First-principles data

Compound & Symmetry & System & Functional & Remark & Computed E$_g$^dir [eV] & expt. \\
\hline
rhombohedral BaTiO$_3$ & #160 & - & PBEsol0 & - & 4.761 & BaTiO3 (tetragonal, P4mm): smallest direct gap = 3.05 eV (single crystal, 298 K, from k^2 extrapolation, optical absorption edge) \\
Cd$_2$HgS$_2$Se & #156 & under biaxial strain of +1.6% in the (0001) plane, other dimensions fixed & HSE06@PBE & - & 0.903 & - \\
ordered Mg$_{0.25}$Cd$_{0.5}$Zn$_{0.25}$S & #156 & - & GW (G0W0@PBE) & - & 2.648 & - \\
BP & - & sheet & DFT (PBE) & - & 0.903 & - \\
PbTiO$_3$ & #221 & at a pressure of 20 GPa & r2SCAN meta-GGA & - & 1.777 & - \\
ordered Ta$_{0.75}$Nb$_{0.25}$NO & #8 & - & r2SCAN meta-GGA & - & 2.620 & - \\
Mg$_2$TiSiO$_6$ & #146 & at a pressure of 9 GPa & GW (G0W0@PBE) & - & 5.967 & - \\
rutile SnO$_2$ & - & under biaxial strain of +1.6% in the (001) plane, other dimensions fixed & HSE06@PBE & - & 2.404 & unstrained SnO2 (rutile, P42/mnm): band gap = 3.5 eV \\
HfGeSiTe$_6$ & #3 & - & DFT (PBE) & doubtful: the gap is so narrow that the bands may be crossed or inverted & 0.087 & - \\
α-NaAlO2 & R-3m & - & HSEsol & - & 6.683 & - \\
CsCl-type CsBr & Pm-3m & - & GW (G0W0@PBE) & - & 6.771 & band gap = 7.3 eV \\
ordered Sc$_{0.5}$In$_{0.375}$Al$_{0.125}$N & #6 & - & DFT-LDA & - & 1.171 & - \\
CaAl2HfO6 & P4/mmm & - & HSE06@PBE & - & 4.790 & - \\
ordered GaP$_{0.25}$As$_{0.75}$ & #38 & ε$_{biax}$ = +3% in the (001) plane & r2SCAN+rVV10 & - & 0.826 & GaP0.25As0.75 (alloy, F-43m): band gap = 1.72 eV (film, photoluminescence) \\
CuMn$_2$BiSe$_4$ & #8 & - & DFT (PBEsol) & - & 0.728 & - \\
CdZn$_2$S$_3$ & #156 & +1.5% strain applied along the [11-20] axis & DFT-LDA & - & 1.248 & - \\
YScAlN3 & P3m1 & - & GW (G0W0@PBE) & - & 2.308 & - \\
ordered Mg$_{0.5}$Zn$_{0.5}$SiO$_3$ & #146 & - & PW91 & - & 4.826 & - \\
Bi5AsSe4Te5 & P3m1 & - & PBE+D3(BJ) & - & 0.151 & - \\
ScNiSb & F-43m & on the lattice of HoNiSb & DFT (PBE) & - & 1.103 & - \\
antifluorite Be$_2$C & - & ε$_{biax}$ = +0.8% in the (110) plane & r2SCAN meta-GGA & - & 4.378 & - \\
Y$_2$MgZrO$_6$ & #14 & at the lattice parameters of Y$_2$CdZrO$_6$ & HSE06@PBE & - & 5.409 & - \\
Al7GaN4P4 & Pm & +1.5% shear strain between [010] and [001] & HSE06 hybrid DFT & doubtful: the step to a band edge, which was taken from another method's bands, may not hold here & 0.427 & - \\
ordered PbS$_{0.75}$Se$_{0.25}$ & #166 & - & DFT-LDA & - & 0.344 & - \\